Computed values

With WC, we obtain for SrSi2 (P-3m1) an E_f of -0.5 eV/atom. In experiments on SrSi2 (I41/amd), the formation enthalpy is -0.4177 eV/atom (298 K, Knudsen effusion mass spectrometry and weight loss).
Calculations on InScAl2N4 (Cm) with GGA-PBEsol yield an E_f of -1.1 eV/atom.
With r²SCAN, we obtain for tin zinc oxide (SnZn₂O₃) (No. 156) an E_f of -1.4 eV/atom.
With r²SCAN, we obtain for Si3CO8 (C2) (remark: doubtful: it includes the strain energy of another functional's geometry) an E_f of -2.4 eV/atom.